Computed values

Au6In4SnBi [C2/m, No. 12] (biaxial ε∥ = -3.6%, (010) plane) was studied in DFT (r2SCAN), where its calculated energy gap equals 0.00 eV. Mn3Co3Pt2 [P4mm] (+1% biaxial strain in the (001) plane) was studied in DFT (r2SCAN) (remark: not the ground state), where its calculated energy gap equals 0.00 eV. AgVTiO4 [Cmcm, No. 63] was studied in PBE+U, where its magnetic moment per atom equals 0.00 μB/atom. AgInSi [I4mm] was studied in DFT-PBEsol, where its ρ_calc equals 7.426 g cm⁻³, its average nearest-neighbor distance ⟨dNN⟩ equals 2.840 Å, its cell parameter a equals 3.031 Å and its cell length c equals 12.21 Å. T2-MgAl2C2 (-2.4% (11-20) biaxial strain, out-of-plane dimension fixed) was studied in DFT-PBEsol, where its average nearest-neighbor distance ⟨dNN⟩ equals 2.062 Å, its smallest first-neighbour distance of carbon equals 1.975 Å and its longest C–neighbour distance in the first coordination sphere equals 2.169 Å. α-trisilicon tetranitride (biaxial ε∥ = +0.5%, (0001) plane) was studied in DFT-PBEsol, where its cell parameter a equals 7.813 Å, its cell length c equals 5.619 Å, its ρ_calc equals 3.137 g cm⁻³, its average nearest-neighbor distance ⟨dNN⟩ equals 1.735 Å, its smallest first-neighbour distance of silicon equals 1.729 Å and its longest Si–neighbour distance in the first coordination sphere equals 1.756 Å. In the lab, unstrained Si3N4 (α hexagonal, P31c) shows a density of 3.18 g/cm³ (theoretical density). In the lab, unstrained Si3N4 (α, P31c) shows a = 7.748 Å (X-ray diffraction). Within DFT (LDA), TiMoN2 [P-3m1, No. 164] is found to have a ΔEf of -1.40 eV/atom. Ta2Nb2CuAgAl10 [I4/mmm] (+3% biaxial strain in the (001) plane) was studied in DFT-PBE, where its strain energy Es equals 21.26 meV per atom and its ⟨σ∥⟩ (tension positive) equals 6.804 GPa. Within MACE-MPA-0 (machine-learned potential), Ge2SiN4 [I-42d, No. 122] (biaxial ε∥ = +2%, (001) plane) is found to have a strain energy Es of 8.041 meV per atom and a ⟨σ∥⟩ (tension positive) of 5.880 GPa. Ga2PSb [R3m] (on the lattice of In2PSb) was studied in PET-MAD-S 1.6 (machine-learned potential) (remark: without LO-TO splitting), where its highest phonon wavenumber at q = 0 (without LO–TO splitting) equals 270 cm-1. In4Ga4SSe7 [P3m1, No. 156] (biaxial ε∥ = -1.5%, (0001) plane) was studied in PBEsol+D3, where its calculated energy gap equals 0.73 eV. Within DFT (r2SCAN), bcc titanium is found to have a mean atomic volume of 17.3 Å³/atom. Measurements on it find a volume of 17.68 Å³/atom (298 K, diffraction).